First-principles data

## ZrBiCuS4 (space group Imma), pressurized to 1 GPa
SevenNet-0 (machine-learned potential) results
lowest optical-branch frequency at the BZ center (negative for an imaginary mode): 32.46 cm^-1

## Sc4AsSb2Bi (space group P2/m), biaxially strained by -1.2% in the (001) plane
PET-OMAD-S (machine-learned potential) results
ΔE vs. the undeformed cell: 2.088 meV atom⁻¹
mean in-plane normal stress in the tension-positive convention: -1.178 GPa

## Bi2O2Se (space group I4/mmm)
DFT (PBEsol) results
E_form: -1.05 eV per atom
measured: formation enthalpy -438 kJ/mol (give or take 0.035, at 298 K, from decomposition pressures)

## Ga4Al3NP6 (space group R3m)
HSE06 hybrid DFT results
calculated bandgap energy: 1.17 eV

## ordered In0.25Al0.75P0.5Sb0.25As0.25 (space group Amm2), pressurized to 3 GPa
DFT (PBEsol) results
calculated bandgap energy: 0.00 eV

## CuAuSc (space group Cmcm)
r2SCAN meta-GGA results
mean atomic volume: 17.2 Å³/atom

## CoRuZrSc (space group P4mm), (100) in-plane biaxial strain of +2.4%, no out-of-plane cell relaxation
r2SCAN meta-GGA results
remark: without LO-TO splitting
highest optical phonon frequency at Γ: 286 cm^-1

## Zr3MgC (space group Pm-3m)
r2SCAN+SOC results
density of states within about 0.2 eV of the Fermi energy: 0.479 states/eV per atom

## InCu3Sb (space group P-6m2)
WC results
calculated bandgap energy: 0.00 eV

## ordered Ni2Ge0.5Si0.5 (space group P4/mmm)
DFT (PBEsol) results
E_form: -0.32 eV per atom

## Al2Pt2LaMg (space group P-3m1)
DFT-LDA results
density of states within about 0.2 eV of the Fermi energy: 0.609 states/eV per atom

## ZrCoAl5 (space group P4/mmm)
HSE12s+SOC results
calculated bandgap energy: 0.00 eV

## WGe2 (space group I4/mmm), biaxially strained by +2% in the (001) plane
HSE06 hybrid DFT results
lowest optical-branch frequency at the BZ center (negative for an imaginary mode): 147.3 cm^-1

## NiCo2FeN (space group P4/mmm), cell parameters taken from FeCo2PdN
DFT (PBEsol) results
lowest optical-branch frequency at the BZ center (negative for an imaginary mode): 97.64 cm^-1

## MgMn4Nb (space group F-43m)
r2SCAN meta-GGA results
calculated bandgap energy: 0.00 eV

## SiTe2 (space group Ibam), biaxially strained by +1.5% in the (001) plane
vdW-DF3-opt1 results
remark: without LO-TO splitting
highest optical phonon frequency at Γ: 394 cm^-1

## BaSiN2 (space group I-42d)
HSE06 hybrid DFT results
lowest optical-branch frequency at the BZ center (negative for an imaginary mode): 87.57 cm^-1

## tetragonal zircon BiVO4 (space group I41/amd), +1.6% biaxial strain in the (001) plane
revTPSS results
ΔE vs. the undeformed cell: 3.624 meV atom⁻¹
mean in-plane normal stress in the tension-positive convention: 2.744 GPa

## Al2Ga4N3As3 (space group P-4m2)
DFT-LDA results
calculated bandgap energy: 0.00 eV

## AlB2N3 (space group Imm2), -1.5% uniaxial deformation along [010], cell otherwise fixed
HSEsol results
calculated direct band gap: 4.743 eV

## SnHfSe2Te2 (space group Pm)
r2SCAN+D3(BJ) results
ρ: 6.662 g/cm^3
⟨d_NN⟩: 2.735 angstrom
cell parameter a: 6.604 angstrom
b-axis length: 3.834 angstrom
lattice parameter c: 6.992 angstrom
angle between the a and c axes of the conventional cell: 90.27 °

## ordered Cs0.5Rb0.5I (space group P-6m2)
r2SCAN meta-GGA results
cell parameter a: 5.194 angstrom
lattice parameter c: 9.351 angstrom
ρ: 3.589 g/cm^3
⟨d_NN⟩: 3.773 angstrom
average bond length from I to its 6 closest atoms: 3.803 angstrom

## AgGa4AlSe8 (space group P-42m)
DFT-LDA results
lowest optical-branch frequency at the BZ center (negative for an imaginary mode): 41.72 cm^-1

## 15R-ZnS, +2.4% uniaxial strain parallel to [11-20]
HSE06 hybrid DFT results
calculated direct band gap: 3.344 eV
measured: unstrained ZnS (β, F-43m): band gap 3.6 eV (0 K)

## Sn4SrSe5 (space group Immm)
HISS+SOC results
calculated bandgap energy: 0.51 eV

## ordered ZnAl1.5In0.5O4 (space group R-3m)
r2SCAN+D4 results
average electron effective mass: 0.33 mₑ

## In2MnZnF6 (space group Fm-3m), +2% biaxial strain in the (110) plane, other dimensions held
DFT (PBEsol) results
remark: without LO-TO splitting
highest optical phonon frequency at Γ: 425 cm^-1

## LiYNa2I5Br (space group P1)
HSE06 hybrid DFT results
lowest optical-branch frequency at the BZ center (negative for an imaginary mode): 30.78 cm^-1

## MgZrNi2 (space group Fm-3m)
DFT (PBEsol) results
E_form: -0.33 eV per atom

## ordered Cs0.5Rb0.5NaTiO3 (space group Amm2)
HLE16 results
calculated bandgap energy: 3.54 eV

## Hf4IrAu (space group P4/mmm)
HSEsol results
mean atomic volume: 19.2 Å³/atom

## MgTa3 (space group P4/mmm)
HISS results
calculated bandgap energy: 0.00 eV